Calculated properties

## LaAl4AgS8 in R3m
WC results
computed band gap: 1.6 eV

## tetragonal NaAlSnSe₄ in I4̄
DFT (LDA) results
computed band gap: 2.1 eV

## rhombohedral Rb₂Cs₂HgP₂ in R3̄m
BLYP results
computed band gap: 0.7 eV

## hexagonal lead(II) oxide in P6₃/mmc
DFT (LDA) results
computed band gap: 0.0 eV
experimental value: PbO (phase not stated): band gap = 2.8 eV

## trigonal MgBe₂As₂ in P3̄m1
r2SCANh results
computed band gap: 1.3 eV

## tetragonal Sc₃GaN₄ in I4/mmm
DFT-HSE06 results
computed band gap: 1.6 eV

## layered hexagonal MgMoN₂, ε_[0001] = -1%, uniaxial
AM05 results
computed band gap: 0.6 eV

## tetragonal Ti₂Pt₂Au₂InAl in P4̄m2
vdW-DF2 results
computed band gap: 0.0 eV

## hexagonal calcium telluride in P6₃/mmc
optB88-vdW results
computed band gap: 2.4 eV
experimental value: CaTe (Fm-3m): optical gap = 4.1 eV

## orthorhombic MgHg₂Zn₂S₅ in Imm2
DD-RSH-CAM results
computed band gap: 2.2 eV

## trigonal BaTa₂S₆ in P3̄1m
HSE12s results
computed band gap: 2.4 eV

## Y2PtAu in Fm-3m
DFT-HSE06 results
computed band gap: 0.0 eV

## ZnIn2Se4 in Fd-3m
DFT-HSE06 results
computed band gap: 1.2 eV
experimental value: ZnIn2Se4 (phase not stated): band gap = 1.82 eV (single crystal, photoelectric measurements)

## Cs3HF2 in P-3m1
HISS results
computed band gap: 4.7 eV

## triclinic Li₂HgCl₃I in P1
DFT-HSE06 results
computed band gap: 3.5 eV

## tetragonal LaScS₂ in P4/mmm
rev-vdW-DF2 results
computed band gap: 0.0 eV